Calculated properties

Ca4LuB3O10 in Cm, no. 8, Ge dopant on a B site (GeB) (site 2 of 2), 1 out of 6; rev-vdW-DF2 (remark: doubtful: it includes the strain energy of another functional's geometry); substitution energy E_sub 5.09 eV
CaMgIn in Pnma, no. 62; OFR2; DOS near EF (about ±0.4 eV) 0.599 states/eV per atom
In6P5As in Pm, no. 6, Si dopant on a P site (SiP) (site 2 of 5), 1 out of 10; HSE06 (remark: doubtful: it includes the strain energy of another functional's geometry); substitution energy E_sub 2.09 eV
Nb6FeSn2 in P31m, no. 157, neutral Sn antisite on the Nb site (SnNb) (14-fold site), simulation box of 27 atoms; r2SCAN; DOS near EF (about ±0.4 eV) 0.680 states/eV per atom
ScIn4AlN6 in P3m1, Cd substituting for In (site 4 of 4), 1 in 16; TASK (remark: doubtful: the moment doesn't fit the electron count, so bands are partly filled on this k-mesh); cell spin magnetic moment 0.750 μ_B; highest spin magnetic moment among all atomic sites 0.182 μ_B
MoFe2Al(110) surface in Fm-3m, no. 225, 10.2 Å thick layer; PBEsol (remark: not the ground state); E_vac − EF 4.81 eV
Ca2Ti3O8(110) surface in C2/m, no. 12, 15.7 Å thick layer; PBEsol; calculated energy band gap 2.77 eV
AlBiO4 in Cmmm, no. 65; MACE-MPA-0 (machine-learned potential); Hill-averaged shear modulus GH 90.26 GPa; Young's modulus E in the Hill approximation 231.8 GPa; VRH Poisson's ratio 0.284; longitudinal wave velocity of the polycrystalline aggregate 6.518 km/s; isotropic aggregate VS 3.581 km/s; Debye temperature ΘD from the average sound velocity 522.1 K
Co2AlSi2 in P-3m1, no. 164, Au dopant on an Al site (AuAl), 1 out of 6; HSE06; DOS near EF (about ±0.4 eV) 0.242 states/eV per atom
Ga2SeTe2 in Cm, no. 8, Sb dopant on a Te site (SbTe), 1 out of 14; r2SCAN; substitution energy E_sub 1.31 eV
V5Mo2(100) surface in C2/m, no. 12, 9.0 Å thick layer; r2SCAN; E_vac − EF 3.83 eV
HfCo6Zn5, slab model of the (010) surface, ~12 Å slab cut parallel to {110} of the cubic parent structure, with Hg occupying the outermost Zn sites; N12; DOS near EF (about ±0.2 eV) 0.975 states/eV per atom; spin polarisation of the electronic states near the Fermi level -49.88 %; highest spin magnetic moment among all atomic sites 1.005 μ_B
ZrF4 in Ccce, no. 68, 2D sheet, 1L; r2SCAN+D3(BJ)-ATM; harmonic mean of the directional hole effective masses 1.935 m_e
Cd2HgTe3, slab model of the (100) surface, t_film ≈ 14 Å, surface ∥ parent {11-20}_hex, Se replacing the outermost Te; PBEsol; conduction band minimum below the vacuum level 4.52 eV
HfNb2N in P4/nmm, no. 129; PBEsol (remark: without LO-TO splitting); highest optical phonon frequency at Γ 556 cm⁻¹
Rb2PBr5 in I4mm, (100) surface, 19.3 Å film; HSE06; calculated energy band gap 3.04 eV
Sc3RuPt2(10-10) surface in P-3m1, no. 164, 15.8 Å thick layer; r2SCAN; surface energy σ 1.67 J m-2
TlCuHfS3(110) surface in Cmcm, no. 63, 10.6 Å thick layer; vdW-DF3-opt2; conduction band minimum below the vacuum level 3.95 eV
4M-YSeF; r2SCAN; a-axis lattice constant 9.983 Å; b-axis lattice constant 4.085 Å; cell length c 13.03 Å; vs experiment: a = 9.962 Å (X-ray diffraction, on the paper's own axes)
CsK3Te2Cl8I4 in P-4m2, no. 115; HSE06; calculated energy band gap 2.22 eV
Zr5C3Sn2 in C2/m; r2SCAN; a-axis lattice constant 5.846 Å; b-axis lattice constant 3.376 Å; cell length c 17.42 Å
MnP-type RhSb(001) surface, 12.6 Å thick layer; HSE06; DOS near EF (about ±0.2 eV) 0.290 states/eV per atom
YPtPdIn in P63mc, no. 186, neutral Pd vacancy (VPd), simulation box of 32 atoms; HSE06; DOS near EF (about ±0.4 eV) 0.483 states/eV per atom
Nb2AsP in C2, W substituting for Nb (site 3 of 5), 1 in 16; HSE06 (remark: doubtful); calculated gap between the highest occupied and lowest unoccupied levels 0.000 eV